Q: What does r2SCAN meta-GGA give for In2AgAuNi [P3m1, #156]?
A: The lattice constant a is 4.453 angstrom, the unit cell dimension c is 5.532 angstrom, the density ρ is 10.37 g/cm3, the mean nearest-neighbour distance is 2.684 angstrom and the minimum interatomic distance is 2.612 angstrom.

Q: What does rVV10 give for MnPSe4 [C2/m, #12]?
A: The lattice constant a is 11.98 angstrom, the b-axis lattice constant is 3.555 angstrom, the unit cell dimension c is 6.235 angstrom, the density ρ is 5.101 g/cm3, the mean nearest-neighbour distance is 2.476 angstrom and the cell angle beta (conventional cell) is 99.79 degrees.

Q: What does r2SCAN meta-GGA give for Ag substituting for Al in CuAlTe2 [I-42d] (25% Ag)?
A: The lattice constant a is 6.011 angstrom, the unit cell dimension c is 12.20 angstrom, the mean distance between the dopant and its 4 nearest neighbours is 2.730 angstrom and the relative change in mean atomic volume is 0.564 %.

Task: estimate the r2SCAN meta-GGA result for a Zr dopant on a Mo site (Zr_Mo) in Al5Mo [P6322, #182] (1 in every 8 substituted).
Answer: lattice constant a 4.895 angstrom, unit cell dimension c 8.893 angstrom, mean distance between the dopant and its 12 nearest neighbours 2.843 angstrom and relative change in mean atomic volume 1.606 %

Q: What does HSE06 hybrid DFT give for a Pt dopant on an In site (Pt_In) in thortveitite-type indium disilicate (1 in every 6 substituted)?
A: The lattice constant a is 6.679 angstrom, the b-axis lattice constant is 8.611 angstrom, the unit cell dimension c is 4.695 angstrom, the mean distance between the dopant and its 6 nearest neighbours is 2.142 angstrom and the relative change in mean atomic volume is -0.437 %.

Task: estimate the r2SCAN meta-GGA result for a Nb dopant on a Ti site (Nb_Ti) in Sn4TaTi [I4/mcm, #140] (1 in every 4 substituted).
Answer: lattice constant a 6.922 angstrom, unit cell dimension c 11.31 angstrom, mean distance between the dopant and its 10 nearest neighbours 2.979 angstrom and relative change in mean atomic volume 0.090 %

Task: estimate the r2SCAN meta-GGA result for a Si dopant on a B site (Si_B) in GaBP2 [P-4m2, #115] (25% Si-doped).
Answer: lattice constant a 3.571 angstrom, unit cell dimension c 5.158 angstrom, mean distance between the dopant and its 4 nearest neighbours 2.244 angstrom and relative change in mean atomic volume 5.072 %

Q: What does DFT (PBEsol) give for Ni3Pt2Fe2 [I4/mmm, #139]?
A: The lattice constant a is 2.631 angstrom, the unit cell dimension c is 24.64 angstrom, the density ρ is 13.20 g/cm3, the mean nearest-neighbour distance is 2.523 angstrom and the minimum interatomic distance is 2.425 angstrom.

Task: estimate the r2SCAN meta-GGA result for Pd substituting for Ir in Hf2IrAl3 [P63/mmc] (1 in 6).
Answer: lattice constant a 5.231 angstrom, unit cell dimension c 8.397 angstrom, mean distance between the dopant and its 6 nearest neighbours 2.600 angstrom and relative change in mean atomic volume 0.271 %

Task: estimate the r2SCAN meta-GGA result for a Sb dopant on a Cu site (Sb_Cu) in L10 CuAu (1 in every 16 substituted).
Answer: lattice constant a 2.893 angstrom, unit cell dimension c 3.575 angstrom, mean distance between the dopant and its 12 nearest neighbours 2.861 angstrom and relative change in mean atomic volume 2.998 %

Task: estimate the DFT (PBEsol) result for a Nb dopant on a Co site (Nb_Co) in L12 Pt3Co (25% Nb-doped).
Answer: lattice constant a 3.864 angstrom, mean distance between the dopant and its 12 nearest neighbours 2.742 angstrom and relative change in mean atomic volume 2.612 %

Task: estimate the r2SCAN meta-GGA result for InScYN3 [P4/nmm, #129].
Answer: lattice constant a 3.336 angstrom and unit cell dimension c 13.99 angstrom

Task: estimate the r2SCAN meta-GGA result for ordered Sn0.5Ge0.5Se0.5Te0.5 [P3m1, #156].
Answer: lattice constant a 4.205 angstrom and unit cell dimension c 22.05 angstrom

Q: What does r2SCAN meta-GGA give for Hf2Pd3In [P-3m1]?
A: The lattice constant a is 4.646 angstrom, the unit cell dimension c is 11.49 angstrom, the density ρ is 12.23 g/cm3, the mean nearest-neighbour distance is 2.787 angstrom and the minimum interatomic distance is 2.763 angstrom.

Task: estimate the r2SCAN meta-GGA result for a Li dopant on a Mg site (Li_Mg) in CuNiMg4 [P4/mcc, #124] (12.5% Li-doped).
Answer: lattice constant a 6.264 angstrom, unit cell dimension c 5.218 angstrom, mean distance between the dopant and its 4 nearest neighbours 2.663 angstrom and relative change in mean atomic volume -1.596 %

Q: What does rev-vdW-DF2 give for Sn2AsSe2 [C2/m]?
A: The lattice constant a is 6.895 angstrom, the b-axis lattice constant is 3.979 angstrom, the unit cell dimension c is 9.556 angstrom, the density ρ is 6.138 g/cm3, the mean nearest-neighbour distance is 2.789 angstrom and the average distance between As and its 6 nearest neighbours is 2.866 angstrom.

Q: What does r2SCAN meta-GGA give for Pb4SnSe2Te3 [Imm2]?
A: The lattice constant a is 4.488 angstrom, the b-axis lattice constant is 6.397 angstrom, the unit cell dimension c is 22.50 angstrom, the density ρ is 7.649 g/cm3, the mean nearest-neighbour distance is 3.119 angstrom and the average distance between Pb and its 6 nearest neighbours is 3.199 angstrom.

Q: What does r2SCAN meta-GGA give for P substituting for V in alpha-Cu3V2O8 [P-1] (1 in 4)?
A: The lattice constant a is 5.037 angstrom, the b-axis lattice constant is 5.409 angstrom, the unit cell dimension c is 6.403 angstrom, the mean distance between the dopant and its 4 nearest neighbours is 1.550 angstrom and the relative change in mean atomic volume is -2.096 %.

Q: What does r2SCAN meta-GGA give for Ag2CuAl4 [R3m]?
A: The lattice constant a is 2.886 angstrom and the unit cell dimension c is 45.22 angstrom.

Task: estimate the r2SCAN meta-GGA result for La substituting for Ti in C15 TiCo2 [Fd-3m] (1 in 8).
Answer: lattice constant a 6.674 angstrom, mean distance between the dopant and its 16 nearest neighbours 2.929 angstrom and relative change in mean atomic volume 4.444 %

Task: estimate the r2SCAN meta-GGA result for IrMoNbZr [F-43m, #216].
Answer: lattice constant a 6.486 angstrom

Task: estimate the r2SCAN meta-GGA result for VTi2O5 [C2/c, #15].
Answer: lattice constant a 10.11 angstrom, b-axis lattice constant 5.040 angstrom and unit cell dimension c 7.097 angstrom

Task: estimate the r2SCAN meta-GGA result for MnP-type rhodium monoarsenide.
Answer: lattice constant a 5.679 angstrom, b-axis lattice constant 3.612 angstrom, unit cell dimension c 6.094 angstrom, density ρ 9.449 g/cm3, mean nearest-neighbour distance 2.427 angstrom and minimum interatomic distance 2.427 angstrom
Measurements on RhAs (Pnma) find a = 5.65, b = 3.58, c = 6 Å (on the paper's own axes) and a density of 9.72 g/cm³ (cherepanovite, natural mineral with minor Ru, Pt, Ni, calculated from X-ray cell).

Task: estimate the r²SCAN+rVV10 result for a Co dopant on a Ni site (Co_Ni) in NiNbTe5 [P21/m, #11] (1 in every 4 substituted).
Answer: lattice constant a 3.673 angstrom, b-axis lattice constant 15.16 angstrom, unit cell dimension c 6.887 angstrom, mean distance between the dopant and its 6 nearest neighbours 2.540 angstrom and relative change in mean atomic volume -0.749 %

Q: What does r²SCAN+D3(BJ) give for a Sc dopant on a Hf site (Sc_Hf) (4-fold site) in ordered Hf0.5Zr0.5S1.5Te0.5 [P2/m, #10] (1 in every 4 substituted)?
A: The lattice constant a is 6.445 angstrom, the b-axis lattice constant is 3.698 angstrom, the unit cell dimension c is 12.64 angstrom, the mean distance between the dopant and its 4 nearest neighbours is 2.572 angstrom and the relative change in mean atomic volume is 0.085 %.

Q: What does r2SCAN meta-GGA give for Al2Au8Y [C2/m, #12]?
A: The lattice constant a is 13.99 angstrom, the b-axis lattice constant is 4.256 angstrom and the unit cell dimension c is 7.563 angstrom.

Q: What does r²SCAN+D3(BJ) give for Be26AsTe25 [R3, #146]?
A: The lattice constant a is 14.12 angstrom and the unit cell dimension c is 20.83 angstrom.

Task: estimate the r2SCAN meta-GGA result for monoclinic Cu2GeS3 [Cc].
Answer: lattice constant a 6.420 angstrom, b-axis lattice constant 11.21 angstrom, unit cell dimension c 6.442 angstrom, density ρ 4.485 g/cm3, mean nearest-neighbour distance 2.246 angstrom and cell angle beta (conventional cell) 109.0 degrees
In experiments on it, a = 6.44, b = 11.32, c = 6.43 Å (on the paper's own axes) and the density is 4.36 g/cm³.

Q: What does r2SCAN meta-GGA give for AgIrBa2C [P4/mmm, #123]?
A: The lattice constant a is 5.874 angstrom and the unit cell dimension c is 3.867 angstrom.

Q: What does r2SCAN meta-GGA give for a Na dopant on an Y site (Na_Y) in AlB2-type yttrium diboride (1 in every 8 substituted)?
A: The lattice constant a is 3.273 angstrom, the unit cell dimension c is 3.884 angstrom, the mean distance between the dopant and its 12 nearest neighbours is 2.724 angstrom and the relative change in mean atomic volume is -1.134 %.

Q: What does r²SCAN+D3(BJ) give for SiS2 [C2/c]?
A: The lattice constant a is 7.779 angstrom, the b-axis lattice constant is 9.575 angstrom, the unit cell dimension c is 5.489 angstrom, the density ρ is 2.114 g/cm3, the mean nearest-neighbour distance is 2.128 angstrom and the average distance between S and its 2 nearest neighbours is 2.128 angstrom.
Experimentally, SiS2 (orthorhombic, Ibam) has a density of 2.04 g/cm³.

Task: estimate the r2SCAN meta-GGA result for a Fe dopant on a Mn site (Fe_Mn) in MnCaSrSe3 [Cmcm, #63] (1 in every 6 substituted) (remark: not the ground state).
Answer: lattice constant a 4.193 angstrom, b-axis lattice constant 13.75 angstrom, unit cell dimension c 11.13 angstrom, mean distance between the dopant and its 4 nearest neighbours 2.485 angstrom and relative change in mean atomic volume -0.472 %